Relaxed structures from a DFT study of interstitial Mo in Sb2Se3 (Pnma)

They can include metastable forms and reference structures, such as a clean host or a free molecule. Learned potentials proposed many of the starting structures, and made any amorphous part.

A periodic cell (MoSb24Se36, charge +6), relaxed in r2SCAN+rVV10 with forces of up to 0.13 eV/Å left:
61
Lattice="0 0 -11.609 0 -11.9659 0 -12.0115 0 0" pbc="T T T"
Sb -4.294 -0.975 -11.286
Sb -4.22 -8.98 -11.097
Sb -4.184 -4.955 -11.069
Se -10.503 -8.929 -10.984
Se -10.533 -1.016 -11.006
Se -10.481 -5.073 -10.945
Se -6.652 -8.894 -10.075
Se -6.617 -5.07 -10.06
Se -6.614 -0.991 -10.08
Sb -11.776 -10.925 -9.713
Sb -11.775 -3.043 -9.703
Sb -11.768 -6.99 -9.598
Se -3.458 -10.95 -9.368
Se -3.45 -2.99 -9.365
Se -3.471 -6.988 -9.278
Se -9.417 -10.904 -8.294
Se -9.412 -3.051 -8.3
Se -9.465 -7.016 -8.122
Sb -5.647 -10.882 -7.915
Sb -5.643 -3.051 -7.893
Sb -5.558 -6.96 -7.557
Se -0.654 -0.971 -7.502
Se -0.586 -8.999 -7.316
Se -0.548 -4.915 -7.313
Sb -10.189 -1.001 -6.921
Se -4.445 -0.981 -6.497
Se -4.502 -9.075 -6.302
Sb -10.213 -8.924 -6.324
Sb -10.169 -5.089 -6.316
Se -4.495 -4.881 -6.323
Sb -1.784 -10.851 -5.391
Sb -1.654 -6.864 -5.419
Sb -1.624 -2.842 -5.339
Se -7.756 -11.251 -5.089
Se -7.497 -6.98 -5.108
Se -7.751 -2.757 -5.067
Se -11.228 -6.973 -4.438
Se -11.149 -11.008 -4.327
Se -11.123 -2.919 -4.321
Sb -5.988 -1.01 -4.252
Mo -9.607 -0.914 -4.145
Sb -6.476 -4.986 -3.655
Sb -6.412 -8.902 -3.579
Se -2.37 -8.943 -3.608
Se -2.318 -4.884 -3.612
Se -2.324 -0.912 -3.571
Se -8.642 -9.013 -2.174
Se -8.651 -4.925 -2.164
Se -8.628 -1.001 -2.052
Sb -0.25 -8.925 -1.891
Sb -0.235 -4.988 -1.884
Se -5.471 -6.979 -1.727
Sb -0.253 -0.97 -1.713
Se -5.394 -10.936 -1.428
Se -5.372 -3.02 -1.403
Se -1.544 -6.945 -0.667
Se -1.549 -10.871 -0.607
Sb -7.873 -6.964 -0.558
Se -1.543 -3.007 -0.613
Sb -7.673 -10.786 -0.172
Sb -7.642 -3.148 -0.142

A periodic cell (MoSb24Se36, charge +6), relaxed in r2SCAN+rVV10 with forces of up to 0.27 eV/Å left:
61
Lattice="0 0 -11.609 0 -11.9659 0 -12.0115 0 0" pbc="T T T"
Sb -4.058 -8.994 -11.167
Se -10.735 -9.03 -11.139
Sb -4.25 -5.017 -11.054
Sb -4.25 -1.003 -11.084
Se -10.606 -5.04 -10.911
Se -10.631 -0.94 -10.916
Sb -0.248 -11.034 -9.961
Sb -0.168 -6.938 -9.962
Se -6.638 -5.034 -9.985
Se -6.644 -0.992 -10.021
Mo -8.705 -8.974 -9.71
Se -6.324 -8.947 -9.659
Sb -11.81 -2.985 -9.612
Se -3.397 -11.006 -9.298
Se -3.381 -6.978 -9.269
Se -3.458 -3.004 -9.272
Se -9.236 -10.723 -8.304
Se -9.286 -7.204 -8.33
Se -9.509 -2.974 -8.138
Sb -5.626 -3.006 -7.773
Sb -5.616 -11.035 -7.491
Sb -5.583 -6.905 -7.51
Se -0.744 -8.958 -7.379
Se -0.601 -5.032 -7.398
Se -0.639 -0.923 -7.396
Se -4.433 -8.974 -6.254
Sb -10.268 -4.827 -6.295
Sb -10.3 -1.105 -6.321
Se -4.458 -1.07 -6.254
Sb -10.476 -8.943 -6.219
Se -4.45 -4.893 -6.228
Sb -1.772 -10.936 -5.476
Sb -1.77 -6.898 -5.482
Sb -1.756 -2.955 -5.444
Se -7.52 -11.044 -5.162
Se -7.518 -7.032 -5.176
Se -7.639 -3.037 -4.926
Se -11.194 -2.953 -4.561
Se -11.337 -10.873 -4.405
Se -11.324 -7.014 -4.441
Sb -6.339 -9.025 -3.841
Sb -6.382 -5.048 -3.693
Sb -6.359 -1.054 -3.699
Se -2.512 -8.937 -3.631
Se -2.325 -4.923 -3.608
Se -2.351 -1.02 -3.62
Sb -0.254 -8.945 -2.386
Se -8.601 -9.018 -2.284
Se -8.584 -5.101 -2.099
Se -8.559 -0.93 -2.082
Sb -0.236 -4.874 -1.86
Sb -0.269 -1.051 -1.9
Se -5.379 -3.029 -1.397
Se -5.329 -10.895 -1.331
Se -5.348 -7.085 -1.339
Se -1.544 -10.943 -0.794
Se -1.547 -6.883 -0.754
Se -1.586 -2.95 -0.613
Sb -7.756 -10.976 -0.492
Sb -7.79 -7.07 -0.55
Sb -7.641 -3.035 -0.146

A periodic cell (MoSb24Se36, charge +5, atomic moments summing to 0.9 μB), relaxed in r2SCAN+rVV10 with forces of up to 0.12 eV/Å left:
61
Lattice="0 0 -11.609 0 -11.9659 0 -12.0115 0 0" pbc="T T T"
Se -10.5 -9.157 -11.07
Sb -4.146 -8.868 -11.094
Sb -4.195 -4.957 -11.102
Se -10.511 -5.063 -11.024
Se -10.59 -1.139 -10.978
Sb -4.128 -0.963 -10.32
Se -6.527 -8.986 -10.064
Se -6.56 -4.885 -10.055
Sb -11.765 -7.111 -9.94
Se -6.608 -0.962 -9.803
Sb -11.695 -11.098 -9.631
Sb -11.688 -3.119 -9.561
Se -3.385 -6.896 -9.312
Se -3.335 -10.849 -9.027
Se -3.356 -3.052 -9
Se -9.534 -7.066 -8.156
Se -9.503 -11.04 -8.095
Se -9.508 -3.099 -8.056
Sb -5.634 -6.924 -7.789
Sb -5.702 -10.884 -7.599
Sb -5.7 -2.976 -7.586
Se -0.645 -5.148 -7.259
Se -0.614 -1.061 -7.312
Se -0.654 -8.96 -7.199
Sb -10.151 -9.041 -6.435
Se -4.428 -8.842 -6.373
Sb -10.194 -5.123 -6.353
Se -4.456 -5.001 -6.328
Se -4.537 -0.929 -6.266
Sb -10.26 -1.115 -6.241
Sb -1.7 -3.256 -5.586
Sb -1.69 -10.878 -5.532
Sb -1.824 -7.071 -5.289
Se -7.568 -10.898 -5.171
Se -7.575 -3.076 -5.156
Se -7.55 -6.996 -5.093
Se -11.384 -3.073 -4.357
Se -11.383 -11.05 -4.271
Se -11.425 -7.04 -4.096
Sb -6.285 -8.958 -3.852
Sb -6.432 -1.002 -3.884
Sb -6.296 -5.011 -3.838
Se -2.504 -1.069 -3.676
Se -2.567 -9.064 -3.574
Se -2.526 -4.993 -3.548
Sb -0.241 -5.169 -2.278
Sb -0.186 -0.981 -2.326
Se -8.558 -0.949 -2.203
Se -8.346 -8.994 -2.111
Sb -0.368 -9.04 -2.12
Se -8.389 -4.917 -2.11
Se -5.099 -11.06 -1.468
Se -5.202 -2.881 -1.547
Se -5.2 -6.934 -1.323
Mo -3.334 -1.09 -1.329
Se -1.603 -11.183 -0.728
Se -1.463 -7.02 -0.713
Se -1.82 -2.79 -0.6
Sb -7.578 -10.988 -0.414
Sb -7.662 -2.893 -0.426
Sb -7.628 -6.949 -0.289

A periodic cell (MoSb24Se36, charge +2, atomic moments summing to 1.7 μB), relaxed in r2SCAN+rVV10 with forces of up to 0.12 eV/Å left:
61
Lattice="0 0 -11.609 0 -11.9659 0 -12.0115 0 0" pbc="T T T"
Sb -4.192 -9.004 -11.241
Sb -4.229 -4.99 -11.236
Sb -4.245 -1.027 -11.22
Se -10.507 -1.065 -10.975
Se -10.583 -4.991 -10.877
Se -10.274 -9.008 -10.555
Se -6.574 -9.007 -10.177
Se -6.614 -4.99 -10.171
Se -6.609 -1.06 -10.121
Sb -11.842 -2.993 -9.739
Sb -11.717 -11.087 -9.557
Se -3.437 -11.002 -9.404
Se -3.446 -7.013 -9.415
Sb -11.764 -6.931 -9.363
Se -3.451 -3.016 -9.377
Se -9.594 -11.038 -7.983
Sb -5.681 -11.042 -7.976
Se -9.62 -2.992 -8.005
Se -9.581 -6.968 -7.889
Sb -5.685 -6.93 -7.949
Sb -5.616 -2.988 -7.845
Se -0.726 -9.016 -7.284
Se -0.688 -5.002 -7.264
Se -0.746 -0.958 -7.188
Se -4.556 -8.964 -6.575
Se -4.491 -5.017 -6.473
Se -4.503 -0.969 -6.463
Sb -10.329 -1.089 -6.254
Sb -10.318 -4.901 -6.187
Sb -10.4 -8.981 -6.108
Sb -1.967 -6.927 -5.533
Sb -1.934 -11.018 -5.38
Se -7.587 -11.037 -5.287
Sb -1.907 -2.956 -5.29
Se -7.561 -7.065 -5.24
Se -7.551 -3.071 -5.222
Se -11.51 -3.01 -4.278
Sb -6.187 -9.064 -4.23
Se -11.683 -7.175 -4.229
Se -11.636 -10.865 -4.077
Sb -6.36 -5.053 -3.868
Sb -6.414 -1.052 -3.875
Se -2.839 -8.852 -3.716
Se -2.618 -5.008 -3.563
Se -2.61 -1.017 -3.5
Mo -0.773 -9.21 -2.444
Se -8.368 -9.058 -2.275
Se -8.531 -5.04 -2.294
Se -8.583 -1.026 -2.298
Sb -0.454 -4.993 -2.011
Sb -0.347 -1.052 -2.012
Se -5.221 -6.987 -1.564
Se -5.37 -3.018 -1.567
Se -5.324 -11.028 -1.53
Sb -10.705 -7.903 -1.293
Se -1.419 -10.881 -0.79
Se -1.385 -7.214 -0.728
Sb -7.769 -3.048 -0.554
Se -1.596 -2.99 -0.605
Sb -7.696 -11.038 -0.486
Sb -7.579 -7.011 -0.502

A periodic cell (MoSb24Se36, charge +1, atomic moments summing to 0.9 μB), relaxed in r2SCAN+rVV10 with forces of up to 0.11 eV/Å left:
61
Lattice="0 0 -11.609 0 -11.9659 0 -12.0115 0 0" pbc="T T T"
Sb -4.466 -4.863 -11.23
Sb -4.437 -1.161 -11.223
Sb -4.23 -8.987 -11.149
Se -10.377 -8.968 -10.937
Se -10.261 -4.878 -10.906
Se -10.256 -1.125 -10.922
Mo -8.162 -2.996 -10.607
Se -6.677 -9.007 -10.225
Se -6.778 -5.034 -9.904
Se -6.736 -0.992 -9.856
Sb -11.504 -10.922 -9.48
Sb -11.502 -7.003 -9.475
Se -3.508 -6.949 -9.457
Sb -11.655 -2.983 -9.53
Se -3.476 -11.02 -9.449
Se -3.488 -3.027 -9.376
Se -9.403 -2.985 -8.125
Se -9.329 -10.932 -8.005
Se -9.329 -6.969 -7.999
Sb -5.519 -10.938 -7.72
Sb -5.554 -7.025 -7.721
Sb -5.597 -2.974 -7.731
Se -0.464 -8.958 -7.433
Se -0.547 -4.97 -7.319
Se -0.528 -0.949 -7.315
Se -4.289 -8.954 -6.384
Se -4.424 -5.025 -6.381
Se -4.39 -0.973 -6.389
Sb -10.143 -8.942 -6.21
Sb -10.195 -5.017 -6.178
Sb -10.17 -0.905 -6.186
Sb -1.682 -2.936 -5.463
Sb -1.686 -10.914 -5.319
Sb -1.706 -6.936 -5.314
Se -7.358 -11.002 -5.192
Se -7.358 -7.065 -5.19
Se -7.542 -3.062 -5.229
Se -11.269 -10.945 -4.368
Se -11.338 -2.954 -4.389
Se -11.295 -6.942 -4.349
Sb -6.193 -9.027 -3.77
Sb -6.338 -4.999 -3.83
Sb -6.399 -1.093 -3.762
Se -2.458 -4.943 -3.603
Se -2.447 -0.945 -3.6
Se -2.365 -8.934 -3.497
Se -8.673 -5.321 -2.586
Se -8.735 -0.735 -2.59
Se -8.474 -9.01 -2.277
Sb -0.304 -4.891 -2.01
Sb -0.327 -0.959 -1.975
Sb -0.207 -8.905 -1.827
Se -5.37 -11.07 -1.547
Se -5.366 -6.958 -1.544
Sb -9.451 -3.031 -1.381
Se -6.256 -2.986 -0.871
Se -1.548 -2.926 -0.651
Se -1.43 -10.917 -0.572
Se -1.408 -6.887 -0.582
Sb -7.728 -10.959 -0.49
Sb -7.74 -7.021 -0.513

A periodic cell (MoSb24Se36), relaxed in r2SCAN+rVV10 with forces of up to 0.11 eV/Å left:
61
Lattice="0 0 -11.609 0 -11.9659 0 -12.0115 0 0" pbc="T T T"
Sb -4.281 -8.921 -11.297
Se -10.275 -5.348 -11.232
Sb -4.285 -4.981 -11.245
Sb -4.272 -0.974 -11.21
Se -10.465 -9.083 -10.98
Se -10.51 -1.087 -10.809
Se -6.657 -8.957 -10.239
Se -6.665 -4.999 -10.18
Se -6.664 -0.987 -10.17
Sb -11.567 -7 -9.728
Sb -11.651 -11.023 -9.593
Se -3.534 -10.895 -9.468
Se -3.459 -6.983 -9.453
Sb -11.788 -3.064 -9.503
Se -3.518 -2.99 -9.429
Se -9.562 -11.03 -7.966
Se -9.457 -7.03 -8.049
Sb -5.684 -10.833 -7.883
Sb -5.621 -6.972 -7.87
Sb -5.693 -2.951 -7.856
Se -9.731 -3.024 -7.815
Se -1.357 -0.606 -7.544
Se -0.658 -8.937 -7.182
Se -0.554 -5.004 -7.152
Mo -0.237 -2.408 -6.74
Se -4.416 -8.933 -6.484
Se -4.439 -4.962 -6.547
Se -4.589 -0.902 -6.479
Sb -10.226 -9.031 -6.294
Sb -10.15 -5.177 -6.044
Sb -10.164 -0.978 -5.785
Sb -1.746 -6.821 -5.259
Sb -2.555 -2.798 -5.264
Se -7.5 -10.946 -5.223
Sb -1.773 -10.734 -5.194
Se -7.447 -6.981 -5.241
Se -7.454 -3.076 -5.244
Se -11.255 -3.013 -4.336
Se -11.367 -10.948 -4.217
Se -11.369 -6.993 -4.202
Sb -6.215 -5.017 -3.888
Sb -6.389 -1.019 -3.869
Sb -6.324 -8.983 -3.842
Se -2.44 -4.867 -3.491
Se -2.504 -8.867 -3.414
Se -2.54 -0.886 -3.409
Se -8.444 -4.969 -2.373
Se -8.547 -8.965 -2.336
Se -8.565 -0.993 -2.297
Sb -0.276 -8.936 -1.855
Sb -0.169 -4.947 -1.919
Sb -0.286 -1.028 -1.942
Se -5.381 -10.971 -1.587
Se -5.308 -6.962 -1.609
Se -5.364 -2.97 -1.545
Se -1.488 -10.976 -0.596
Sb -7.766 -6.922 -0.562
Se -1.494 -6.907 -0.626
Se -1.486 -2.972 -0.575
Sb -7.739 -10.938 -0.501
Sb -7.751 -2.988 -0.513

A periodic cell (MoSb24Se36), relaxed in r2SCAN+rVV10 with forces of up to 0.11 eV/Å left:
61
Lattice="0 0 -11.609 0 -11.9659 0 -12.0115 0 0" pbc="T T T"
Sb -4.306 -4.955 -11.226
Sb -4.468 -8.996 -11.126
Se -10.212 -8.771 -11.109
Sb -4.565 -0.867 -11.056
Se -10.364 -1.131 -11.047
Se -10.421 -5.036 -10.949
Mo -9.025 -10.959 -10.364
Se -6.739 -5.008 -10.219
Sb -11.768 -11.237 -9.959
Se -6.916 -9.039 -10.005
Se -6.962 -0.824 -9.866
Sb -11.59 -7.029 -9.606
Sb -11.593 -3.111 -9.553
Se -3.589 -7.016 -9.421
Se -3.632 -2.903 -9.418
Se -3.579 -10.93 -9.321
Se -9.464 -6.95 -7.962
Se -9.454 -3.049 -7.986
Se -9.267 -10.945 -7.842
Sb -5.782 -10.932 -7.727
Sb -5.683 -6.936 -7.692
Sb -5.721 -2.981 -7.685
Se -0.618 -8.966 -7.227
Se -0.643 -4.961 -7.185
Se -0.618 -1.017 -7.221
Se -4.392 -4.93 -6.46
Se -4.439 -8.873 -6.414
Se -4.478 -0.989 -6.434
Sb -10.24 -8.952 -6.195
Sb -10.254 -5.019 -6.172
Sb -10.237 -1.026 -6.209
Sb -1.691 -10.933 -5.351
Sb -1.713 -6.971 -5.309
Sb -1.722 -2.965 -5.345
Se -7.405 -11.011 -5.166
Se -7.468 -6.944 -5.18
Se -7.479 -3.084 -5.197
Se -11.329 -10.972 -4.298
Se -11.347 -6.955 -4.249
Se -11.391 -2.972 -4.194
Sb -6.187 -8.965 -3.891
Sb -6.222 -1.073 -3.92
Sb -6.286 -5.016 -3.753
Se -2.428 -8.99 -3.486
Se -2.534 -4.967 -3.477
Se -2.517 -0.937 -3.497
Se -8.577 -8.86 -2.578
Se -8.619 -1.158 -2.589
Se -8.557 -4.997 -2.289
Sb -0.296 -1.011 -2.099
Sb -0.215 -8.849 -1.973
Sb -0.386 -4.929 -1.923
Se -5.548 -10.97 -1.618
Se -5.352 -7.006 -1.526
Se -5.415 -2.975 -1.485
Sb -8.125 -11.019 -1.146
Se -1.348 -10.897 -0.557
Se -1.466 -2.905 -0.552
Se -1.461 -6.981 -0.537
Sb -7.809 -3.131 -0.49
Sb -7.786 -7.077 -0.438

A periodic cell (MoSb24Se36, charge -4), relaxed in r2SCAN+rVV10 with forces of up to 0.11 eV/Å left:
61
Lattice="0 0 -11.609 0 -11.9659 0 -12.0115 0 0" pbc="T T T"
Sb -4.178 -4.95 -11.239
Sb -4.303 -1.038 -11.194
Se -10.378 -8.964 -11.065
Sb -4.243 -8.94 -11.145
Se -10.356 -4.991 -11.136
Se -10.294 -1.178 -11.092
Se -6.662 -4.971 -10.201
Se -6.711 -1.009 -10.159
Se -6.65 -8.966 -10.135
Sb -11.666 -11.036 -9.785
Sb -11.495 -3.076 -9.719
Sb -11.669 -7.13 -9.606
Se -3.585 -11.031 -9.378
Se -3.546 -6.904 -9.372
Se -3.535 -2.971 -9.361
Se -1.073 -9.177 -8.302
Se -9.4 -3.084 -8.086
Se -9.708 -10.774 -7.884
Se -9.583 -7.06 -7.911
Sb -5.738 -10.932 -7.809
Sb -5.726 -6.877 -7.802
Sb -5.752 -2.988 -7.829
Se -0.639 -0.84 -7.497
Se -0.628 -5.032 -7.252
Se -4.506 -8.897 -6.502
Se -4.451 -4.908 -6.503
Se -4.536 -0.985 -6.505
Mo -0.039 -10.413 -6.267
Sb -10.235 -4.883 -6.334
Sb -10.434 -0.715 -6.084
Sb -9.997 -8.814 -5.735
Sb -1.193 -7.927 -5.557
Sb -1.774 -3.255 -5.331
Se -7.49 -11.017 -5.161
Sb -2.48 -10.921 -5.233
Se -7.368 -6.925 -5.15
Se -7.486 -3.027 -5.155
Se -11.428 -2.904 -4.317
Se -11.211 -6.974 -4.024
Sb -6.268 -8.993 -3.808
Sb -6.185 -4.945 -3.796
Sb -6.29 -1.035 -3.818
Se -11.243 -10.827 -3.734
Se -2.534 -5.052 -3.593
Se -2.55 -1.018 -3.485
Se -2.623 -8.968 -3.37
Se -8.448 -8.938 -2.281
Se -8.448 -4.995 -2.324
Se -8.488 -1.007 -2.293
Sb -0.357 -0.927 -2.057
Sb -0.311 -8.993 -2.003
Sb -0.485 -4.924 -1.889
Se -5.35 -10.942 -1.519
Se -5.311 -6.979 -1.515
Se -5.357 -2.982 -1.513
Sb -7.76 -10.98 -0.504
Se -1.512 -10.969 -0.527
Sb -7.724 -6.919 -0.462
Se -1.656 -6.79 -0.468
Se -1.598 -2.976 -0.496
Sb -7.823 -3.035 -0.433

A periodic cell (MoSb24Se36, charge -2, atomic moments summing to 1.7 μB), relaxed in r2SCAN+rVV10 with forces of up to 0.10 eV/Å left:
61
Lattice="0 0 -11.609 0 -11.9659 0 -12.0115 0 0" pbc="T T T"
Sb -4.235 -8.936 -11.155
Sb -4.228 -4.918 -11.247
Sb -4.302 -1.014 -11.207
Se -10.299 -1.139 -11.086
Se -10.407 -9.064 -10.952
Se -10.343 -4.975 -10.969
Se -6.647 -4.964 -10.223
Se -6.697 -1.001 -10.17
Se -6.638 -8.946 -10.142
Sb -11.8 -11.046 -9.829
Sb -11.577 -3.026 -9.749
Sb -11.655 -7.076 -9.573
Se -3.553 -11.025 -9.403
Se -3.517 -6.88 -9.414
Se -3.511 -2.965 -9.394
Se -1.156 -9.127 -8.321
Se -9.471 -2.975 -8.021
Se -9.552 -7.079 -7.898
Sb -5.707 -10.924 -7.804
Se -9.875 -10.836 -7.79
Sb -5.671 -6.854 -7.823
Sb -5.704 -2.98 -7.819
Se -0.62 -5.027 -7.278
Se -0.714 -0.874 -7.191
Se -4.506 -8.878 -6.482
Se -4.414 -4.895 -6.491
Se -4.491 -0.975 -6.507
Mo -0.2 -10.344 -6.314
Sb -10.264 -4.956 -6.279
Sb -10.336 -1.013 -6.205
Sb -10.043 -8.813 -5.718
Sb -1.295 -7.844 -5.538
Sb -1.781 -3.22 -5.285
Se -7.455 -11.017 -5.199
Se -7.384 -6.925 -5.183
Se -7.464 -2.998 -5.186
Sb -2.628 -10.88 -5.08
Se -11.406 -3.023 -4.263
Se -11.229 -6.937 -4.068
Se -11.206 -10.927 -3.974
Sb -6.279 -8.995 -3.847
Sb -6.237 -4.95 -3.804
Sb -6.259 -1.014 -3.841
Se -2.532 -5.049 -3.53
Se -2.521 -1.05 -3.452
Se -2.576 -8.898 -3.292
Se -8.469 -8.946 -2.3
Se -8.483 -4.981 -2.323
Se -8.469 -0.986 -2.317
Sb -0.21 -8.964 -1.975
Sb -0.442 -4.954 -1.959
Sb -0.263 -0.978 -2.045
Se -5.337 -10.933 -1.535
Se -5.332 -6.976 -1.538
Se -5.347 -2.971 -1.532
Se -1.455 -10.953 -0.607
Sb -7.736 -10.966 -0.513
Sb -7.714 -6.936 -0.492
Se -1.515 -6.947 -0.544
Sb -7.787 -2.988 -0.477
Se -1.517 -2.948 -0.548

A periodic cell (MoSb24Se36, charge -3, atomic moments summing to 0.9 μB), relaxed in r2SCAN+rVV10 with forces of up to 0.10 eV/Å left:
61
Lattice="0 0 -11.609 0 -11.9659 0 -12.0115 0 0" pbc="T T T"
Sb -4.199 -4.952 -11.228
Sb -4.308 -1.031 -11.193
Sb -4.244 -8.945 -11.144
Se -10.363 -4.992 -11.06
Se -10.307 -1.149 -11.097
Se -10.418 -9.03 -11.021
Se -6.662 -4.97 -10.206
Se -6.65 -8.964 -10.135
Se -6.705 -1.003 -10.148
Sb -11.736 -11.047 -9.81
Sb -11.506 -3.057 -9.715
Sb -11.676 -7.116 -9.599
Se -3.569 -11.021 -9.382
Se -3.536 -6.901 -9.381
Se -3.515 -2.977 -9.374
Se -1.098 -9.148 -8.27
Se -9.416 -3.025 -8.059
Se -9.763 -10.792 -7.916
Se -9.576 -7.073 -7.908
Sb -5.728 -10.932 -7.809
Sb -5.709 -6.872 -7.805
Sb -5.728 -2.991 -7.825
Se -0.613 -5.026 -7.264
Se -0.678 -0.854 -7.323
Se -4.518 -8.887 -6.489
Se -4.432 -4.91 -6.495
Se -4.52 -0.985 -6.511
Mo -0.095 -10.418 -6.279
Sb -10.229 -4.887 -6.318
Sb -10.363 -0.741 -6.127
Sb -9.994 -8.827 -5.742
Sb -1.209 -7.893 -5.539
Sb -1.752 -3.251 -5.336
Se -7.482 -11.02 -5.181
Sb -2.555 -10.904 -5.173
Se -7.38 -6.924 -5.156
Se -7.474 -3.019 -5.172
Se -11.401 -2.929 -4.308
Se -11.187 -6.978 -4.053
Se -11.221 -10.853 -3.818
Sb -6.282 -8.998 -3.817
Sb -6.199 -4.947 -3.806
Sb -6.285 -1.028 -3.821
Se -2.514 -5.065 -3.592
Se -2.552 -1.02 -3.491
Se -2.621 -8.935 -3.344
Se -8.462 -8.947 -2.281
Se -8.454 -4.986 -2.32
Se -8.485 -1.003 -2.301
Sb -0.296 -9.011 -2.001
Sb -0.344 -0.947 -2.044
Sb -0.469 -4.936 -1.922
Se -5.347 -10.942 -1.52
Se -5.327 -6.98 -1.529
Se -5.346 -2.974 -1.519
Se -1.52 -10.963 -0.561
Sb -7.754 -10.982 -0.501
Sb -7.712 -6.927 -0.47
Se -1.617 -6.819 -0.494
Sb -7.792 -3.021 -0.455
Se -1.571 -2.951 -0.55

A periodic cell (MoSb24Se36, charge +6), relaxed in r2SCAN+rVV10:
61
Lattice="0 0 -11.609 0 -11.9659 0 -12.0115 0 0" pbc="T T T"
Sb -4.357 -8.953 -11.29
Sb -4.26 -4.979 -11.089
Sb -4.254 -0.98 -11.073
Se -10.571 -8.955 -11.007
Se -10.543 -4.887 -10.971
Se -10.522 -1.038 -10.945
Se -6.671 -8.96 -10.075
Se -6.692 -4.896 -10.068
Se -6.675 -1.065 -10.04
Sb -11.817 -10.978 -9.723
Sb -11.806 -6.884 -9.711
Sb -11.827 -2.956 -9.601
Se -3.512 -10.96 -9.376
Se -3.503 -6.954 -9.372
Se -3.513 -2.988 -9.267
Se -9.463 -10.994 -8.302
Se -9.458 -6.876 -8.292
Se -9.518 -2.968 -8.137
Sb -5.693 -11.024 -7.89
Sb -5.686 -6.882 -7.912
Se -0.68 -8.901 -7.489
Sb -5.625 -2.962 -7.547
Se -0.618 -4.97 -7.331
Se -0.59 -0.881 -7.306
Sb -10.212 -8.939 -6.913
Se -4.499 -8.946 -6.486
Se -4.559 -5.067 -6.29
Sb -10.243 -4.883 -6.338
Sb -10.202 -1.045 -6.331
Se -4.552 -0.884 -6.312
Sb -1.67 -10.79 -5.36
Sb -1.781 -6.859 -5.385
Sb -1.696 -2.858 -5.417
Se -7.81 -10.697 -5.055
Se -7.796 -7.245 -5.071
Se -7.553 -2.99 -5.094
Se -11.266 -2.942 -4.451
Se -11.164 -10.865 -4.336
Se -11.176 -6.974 -4.333
Sb -6.029 -8.975 -4.235
Mo -9.649 -8.881 -4.128
Se -2.358 -8.856 -3.574
Sb -6.482 -4.937 -3.594
Se -2.404 -4.924 -3.613
Sb -6.526 -0.998 -3.634
Se -2.35 -0.861 -3.622
Se -8.7 -5.004 -2.16
Se -8.71 -0.939 -2.155
Se -8.664 -8.962 -2.042
Sb -0.297 -4.883 -1.904
Sb -0.276 -0.954 -1.886
Sb -0.281 -8.897 -1.734
Se -5.528 -2.973 -1.713
Se -5.434 -10.993 -1.4
Se -5.449 -6.925 -1.415
Se -1.59 -2.903 -0.668
Se -1.574 -10.927 -0.618
Se -1.575 -6.839 -0.606
Sb -7.922 -2.973 -0.538
Sb -7.724 -6.786 -0.16
Sb -7.704 -11.131 -0.139

A periodic cell (MoSb24Se36, charge +4, atomic moments summing to 1.7 μB), relaxed in r2SCAN+rVV10:
61
Lattice="0 0 -11.609 0 -11.9659 0 -12.0115 0 0" pbc="T T T"
Sb -4.35 -5 -11.285
Sb -4.262 -8.986 -11.087
Se -10.583 -5.053 -11.051
Sb -4.257 -1.015 -11.082
Se -10.53 -9.087 -10.963
Se -10.526 -0.978 -10.953
Se -6.667 -4.995 -10.095
Se -6.674 -0.955 -10.061
Se -6.662 -9.045 -10.039
Sb -11.785 -7.062 -9.73
Sb -11.78 -3.003 -9.734
Sb -11.784 -11.01 -9.559
Se -3.491 -6.997 -9.379
Se -3.5 -3.004 -9.363
Se -3.489 -10.982 -9.254
Se -9.448 -7.082 -8.303
Se -9.443 -2.977 -8.304
Se -9.504 -10.996 -8.105
Sb -5.677 -7.05 -7.914
Sb -5.676 -2.911 -7.891
Sb -5.631 -10.948 -7.605
Se -0.652 -5.01 -7.461
Se -0.586 -8.943 -7.281
Se -0.593 -1.069 -7.303
Sb -10.188 -5.027 -6.922
Se -4.469 -4.97 -6.494
Sb -10.203 -9.093 -6.293
Se -4.561 -8.875 -6.321
Se -4.548 -1.056 -6.321
Sb -10.219 -0.972 -6.295
Sb -1.69 -10.975 -5.414
Sb -1.63 -6.948 -5.292
Sb -1.655 -3.049 -5.298
Se -7.565 -11.008 -5.101
Se -7.734 -6.788 -5.109
Se -7.71 -3.234 -5.079
Se -11.263 -11.008 -4.439
Se -11.204 -6.988 -4.178
Mo -9.521 -5.01 -4.213
Sb -6 -5.025 -4.233
Se -11.19 -3.039 -4.248
Sb -6.467 -1.015 -3.652
Sb -6.497 -9.04 -3.642
Se -2.384 -8.973 -3.596
Se -2.39 -1.044 -3.602
Se -2.495 -4.995 -3.517
Se -8.689 -8.975 -2.165
Se -8.673 -1.038 -2.179
Se -8.577 -5.025 -2.017
Sb -0.299 -9.023 -1.866
Sb -0.302 -0.971 -1.881
Sb -0.367 -4.996 -1.838
Se -5.491 -10.979 -1.672
Se -5.445 -7.035 -1.407
Se -5.423 -2.956 -1.42
Se -1.607 -10.977 -0.636
Se -1.584 -7.038 -0.603
Se -1.581 -2.908 -0.59
Sb -7.862 -10.998 -0.51
Sb -7.766 -7.138 -0.213
Sb -7.745 -2.879 -0.236
